K2SnO3 (Pnma): theory against experiment

Volume. Calculations give 18.55 Å³/atom with MACE-MPA-0 (machine-learned potential), 16.52 Å³/atom with DFT (LDA), 17.67 Å³/atom with SevenNet-0+D3(BJ) (machine-learned potential), 17.45 Å³/atom with DFT-r2SCAN, 17.64 Å³/atom with DFT-HSE06, 17.13 Å³/atom with r2SCAN+rVV10 and 17.3 Å³/atom with DFT-PBEsol. Experiment gives 17.66 Å³/atom (diffraction).

Density. Calculations give 3.88 g/cm³ with DFT-r2SCAN, 3.896 g/cm³ with DFT-PBEsol, 3.96 g/cm³ with r2SCAN+rVV10 and 3.84 g/cm³ with DFT-HSE06. Experiment gives 3.83 g/cm³ (X-ray density, X-ray diffraction).